First-principles data

Formula	Space group	experimental value	Method	Result
AlBN2	P-6m2	-	GW (G0W0@PBE)	calculated minimum direct band gap 3.737 eV
HfSnS4	P21/c	-	PET-OMat-S (machine-learned potential)	lowest zone-center optical phonon frequency (negative if imaginary) 39.07 cm-1
gold	-	volume = 16.96 Å³/atom (diffraction)	r2SCAN+rVV10	V/N 17.4 Å³/atom
CoNiB	Ima2	-	PET-OMat-S (machine-learned potential)	lowest zone-center optical phonon frequency (negative if imaginary) 149.5 cm-1